Calculated properties

## PbSr₄O₆ (R-3c, no. 167)
MS2 results
mean electron effective mass: 0.39 m_e

## lithium trivanadate (P2₁/m, no. 11), neutral O self-interstitial (Oᵢ), 48-atom simulation cell
HSE12 results
calculated widest gap near the Fermi level: 2.818 eV
calculated gap between filled and empty levels: 2.818 eV

## HgB₂SnO₆ (R-3, no. 148), neutral B antisite on the Hg site (BHg), 40-atom cell, μ_i = μ_i(pure element)
MACE-MPA-0 (machine-learned potential) results
formation energy: -1.25 eV

## ZrAg₃NaSe₄ (P-43m, no. 215)
r²SCAN results
lattice constant a: 6.310 Å

## Ga₄In₄Se₇Te (P1, no. 1), Cd-for-In substitution (CdIn) (site 1 of 4), sublattice concentration 1/8
r²SCAN+D3(BJ) results
calculated widest gap near the Fermi level: 0.715 eV
calculated gap between filled and empty levels: 0.000 eV

## CuPt₄La₂Si₃ (C222, no. 21), Ru-for-Pt substitution (RuPt) (site 1 of 3), sublattice concentration 1/12
BEEF-vdW results
density of states within about 0.4 eV of the Fermi level: 0.518 states/eV per atom

## Co₃Ru₃WTi (P-4m2, no. 115), Mg-for-Ti substitution (MgTi), sublattice concentration 1/4
r²SCAN+rVV10+SOC results
density of states within about 0.4 eV of the Fermi level: 1.071 states/eV per atom

## B₂AlIn₅Sb₄As₄ (Imm2, no. 44)
PBEsol results
density of states within about 0.4 eV of the Fermi level: 0.135 states/eV per atom
energy of mixing from BAl3Sb2As2 and BIn3Sb2As2 in the Cmm2 structure: 7.200 meV/atom

## (110)-oriented MnP-type iridium monosilicide surface (Pnma, no. 62), 5.6-Å-thick slab
LDA results
density of states within about 0.2 eV of the Fermi level: 0.590 states/eV per atom

## Al₅P₂AsSb₂ (Imm2, no. 44)
HISS+SOC results
calculated smallest direct gap: 1.556 eV
hole mass (harmonic mean over directions): 0.330 m_e

## RhPdBaGe₂ (I-4m2, no. 119), Au-for-Pd substitution (AuPd), sublattice concentration 1/5
HSE06 results
density of states within about 0.4 eV of the Fermi level: 0.513 states/eV per atom

## CoPd (P-6m2), (11-20) surface, 5.3 Å film
MEAM (force field) results
surface energy: 1.94 J/m2

## magnesium aluminium oxide (Cmcm, no. 63), vanadium-for-Al substitution, sublattice concentration 1/12
r²SCAN+D3(BJ) results
remark: doubtful
calculated widest gap near the Fermi level: 2.031 eV

## InAu₅Ge (P4/mmm, no. 123), neutral In monovacancy (VIn), 28-atom cell, μ_i = μ_i(pure element)
GAM results
remark: doubtful: it includes the strain energy of another functional's geometry
formation energy: 0.58 eV

## Ti2W2C3 (C2/m), (010) surface, 7.6 Å film
PBEsol results
work function: 3.79 eV

## Rh₅Sc₂B₂Ge (P4/mbm, no. 127), Zr-for-Sc substitution (ZrSc), sublattice concentration 1/8
optPBE-vdW results
density of states within about 0.4 eV of the Fermi level: 0.285 states/eV per atom

## GaInSe₂ (Pmma, no. 51), sheet, N = 2 layers
rVV10 results
mean electron effective mass: 0.14 m_e

## Sc4GeS3 (I4/mmm)
PBEsol results
elastic constant C33: 238.3 GPa
elastic constant C44: 45.89 GPa
Poisson's ratio (Hill average): 0.236
longitudinal speed of sound in a polycrystal: 6.789 km/s
transverse speed of sound in a polycrystal: 3.988 km/s
elastic Debye temperature: 503.6 K

## CuIrCa₄ (C2/c, no. 15), neutral Ca antisite on the Cu site (CaCu), 24-atom cell, μ_i = μ_i(pure element)
r²SCAN results
formation energy: 1.71 eV

## corundum-type Ti2O3 (R-3c)
MS1 results
volume: 10.5 Å³/atom
experiment: volume 10.53 Å³/atom (diffraction)

## HgGeSe (Pmn21), (100) surface, 7.8 Å film
PBEsol+D3(BJ) results
electron affinity: 4.22 eV

## CoTa₄P (I422, no. 97), neutral Ta antisite on the Co site (TaCo), 24-atom cell, μ_i = μ_i(pure element)
r²SCAN results
formation energy: 3.36 eV

## NaTCM (P-1, no. 2), B-for-C substitution (BC) (site 2 of 4), with 12.5% boron
HSE06 results
remark: doubtful: the moment doesn't fit the electron count, so bands are partly filled on this k-mesh
calculated widest gap near the Fermi level: 2.570 eV
calculated gap between filled and empty levels: 0.000 eV
net spin moment of the cell: 0.641 μB
largest spin moment on one atom: 0.192 μB

## HfGe₃Si₂N₈ (R3m, no. 160), neutral Hf antisite on the Ge site (HfGe), 28-atom simulation cell
r²SCAN results
mean outward shift of the defect site's first shell of neighbours: 0.101 Å
largest shift of a host atom: 0.131 Å